[CHGNet 0.3.0 (machine-learned potential)] cubic Pt3Al: atomic volume = 15.1 Å³/atom
[MACE-MPA-0 (machine-learned potential)] orthorhombic CsAuZnTe2 in Cmme: atomic volume = 37.1 Å³/atom
[AM05] trigonal Al2BP3 in P3m1: atomic volume = 17.6 Å³/atom
[PET-OMAD-S+D3(BJ) (machine-learned potential)] InGa3P4 in Amm2: atomic volume = 20.8 Å³/atom
[PET-MAD-S 1.6 (machine-learned potential)] trigonal zinc monoxide in P3m1: atomic volume = 11.8 Å³/atom; vs observed: ZnO (P63mc): volume 11.80 Å³/atom (diffraction)
[PET-OMat-S (machine-learned potential)] Ba2InGa3 in Cm: atomic volume = 28.5 Å³/atom
[MS-PBEl] tetragonal lithium gallium diselenide in I-42d: atomic volume = 24.1 Å³/atom; vs observed: LiGaSe2 (Pna21): volume 22.98 Å³/atom (diffraction)
[HSE06 hybrid DFT] monoclinic Sc4HfTiIr6 in C2/m, biaxially strained by +0.5% in the (100) plane: atomic volume = 16.5 Å³/atom
[EAM (force field)] W4Mo in Fmmm, +0.8% uniaxial strain along [010]: atomic volume = 15.9 Å³/atom
[r2SCAN meta-GGA] tetragonal TiPdAu in I4mm, biaxially strained by -0.5% in the (110) plane: atomic volume = 15.9 Å³/atom
[r2SCAN-L] tetragonal ordered InAs0.5P0.5 in P4/mmm: atomic volume = 22.1 Å³/atom
[MS-B86bl] ZrTi2Ag in P4/mmm: atomic volume = 18.7 Å³/atom
[PET-MAD-S 1.6 (machine-learned potential)] tetragonal CaPtN in P4_2/mmc, biaxially strained by +1.5% in the (110) plane: atomic volume = 17.2 Å³/atom
[r2SCAN meta-GGA] VIr2Zn in P4/mmm, -2% biaxial strain in the (001) plane: atomic volume = 13.5 Å³/atom
[DFT (PBEsol)] monoclinic ordered In0.5Ga0.5S in P2_1/m, biaxially strained by +0.8% in the (010) plane: atomic volume = 27.1 Å³/atom
[PET-OMat-S (machine-learned potential)] tetragonal AgCd2InS4 in I-42m, biaxially strained by -1.5% in the (001) plane: atomic volume = 25.5 Å³/atom
[OFR2] BeB2C2 in Pnnm: atomic volume = 7.6 Å³/atom
[PET-OMAD-S (machine-learned potential)] orthorhombic CsBeCl3 in Cmc2_1: atomic volume = 29.0 Å³/atom
[r2SCAN meta-GGA] rhombohedral Ba3Bi4O9 in R32: atomic volume = 19.9 Å³/atom
[HISS] rhombohedral Ba2LaRuO6 in R-3 (remark: not the ground state): atomic volume = 15.4 Å³/atom; vs observed: Ba2LaRuO6 (P-1): volume 15.59 Å³/atom (diffraction)
[r2SCAN meta-GGA] MgHg4S3Te2 in R3m: atomic volume = 29.3 Å³/atom
[OFR2] hexagonal IrZn2Ge in P6_3/mmc: atomic volume = 15.3 Å³/atom
[HSE06 hybrid DFT] orthorhombic BaHg2 in Imma: atomic volume = 32.0 Å³/atom
[DFT (PBEsol)] tetragonal Ti4AuCu in P4/mmm: atomic volume = 15.7 Å³/atom
[DFT (PBEsol)] triclinic Cd4Zn2Se2Te3S in P1, biaxially strained by +2% in the (100) plane: atomic volume = 28.9 Å³/atom
[DFT (PBEsol)] AgScIrPt in F-43m: atomic volume = 16.1 Å³/atom
[EAM (force field)] B2 PtAl in Pm-3m: atomic volume = 15.4 Å³/atom
[optB88-vdW] orthorhombic ZrSbSe in Immm: atomic volume = 23.8 Å³/atom
[r2SCAN+D3(BJ)] GaSe in P63/mmc, started as NiAs type: atomic volume = 20.4 Å³/atom; vs observed: GaSe (P-6m2): volume 24.14 Å³/atom (diffraction)
[DFT (PBEsol)] monoclinic gold(III) phosphate in C2/c: atomic volume = 14.4 Å³/atom
[revTPSS] InAl3Sb2P2 in P3m1, +1.5% uniaxial strain along [1-100]: atomic volume = 26.3 Å³/atom
[MS-PBEl] Cd2PbSTe2 in P3m1: atomic volume = 35.3 Å³/atom